Formula & Symmetry & System & Method & Remark & Result & measured \\
\hline
LiScO2 & I-42d & - & PBEsol & - & orientationally averaged effective hole mass (harmonic average) 3.047 m₀; modulus of rigidity (Hill average) 22.98 GPa; E_VRH 62.49 GPa; C11 75.21 GPa; C12 68.12 GPa & - \\
In2GaAl2P5 & No. 160 & - & r2SCAN & - & a-axis length 3.988 Å; lattice parameter c 49.01 Å; mass density 3.751 g/cc; ⟨d_NN⟩ 2.399 Å & - \\
Ba2Cd3Ag & No. 166 & cell parameters taken from Ba2Mg3Ag & TPSS & - & electronic DOS in a window of about ±0.2 eV centered on the Fermi energy 0.894 states/eV per atom & - \\
Mg2La3Ag & No. 123 & - & PET-OMat-S (machine-learned potential) & - & lowest zone-centre optic mode frequency (negative when imaginary) 54.78 cm⁻¹ & - \\
B2 nickel monoaluminide & No. 221 & - & r2SCAN & - & a-axis length 2.863 Å; mass density 6.063 g/cc; ⟨d_NN⟩ 2.479 Å & a = 2.88 Å, density 5.869 g/cm³ \\
CdHg4S3Te2 & R3m & - & r2SCAN & without LO-TO splitting & top zone-centre optical mode 270 cm⁻¹ & - \\
Zr2PtS6 & P-3m1 & +2% uniaxial strain along [1-100] & rVV10 & without LO-TO splitting & top zone-centre optical mode 332 cm⁻¹ & - \\
MgSm2Y & No. 99 & - & HSE06 & - & C13 13.51 GPa; C33 33.45 GPa; C44 19.49 GPa; maximum site-projected spin moment 6.349 μ_B; isotropic Poisson ratio (VRH) 0.190; speed of sound (longitudinal, polycrystalline) 2.960 km s⁻¹ & - \\
Hf2NbC2 & No. 166 & - & optB88-vdW & - & volume per atom 14 Å³/atom & - \\
Sc2InGaO6 & P-3m1 & - & r2SCAN & - & orientationally averaged effective hole mass (harmonic average) 0.795 m₀ & - \\
LuFCl2 & C2/c & at 8 GPa & r2SCAN & - & lowest zone-centre optic mode frequency (negative when imaginary) 94.52 cm⁻¹; mean clamped-ion dielectric constant 3.520; zero-frequency electronic refractive index (directional average) 1.876 & - \\
SnGe3 & R3m & -0.5% biaxial strain in the (0001) plane & GFN1-xTB (tight binding) & - & E(ε) − E(0) 0.502 meV per atom; average in-plane stress (σ_xx + σ_yy)/2 (tensile > 0) -0.577 GPa & - \\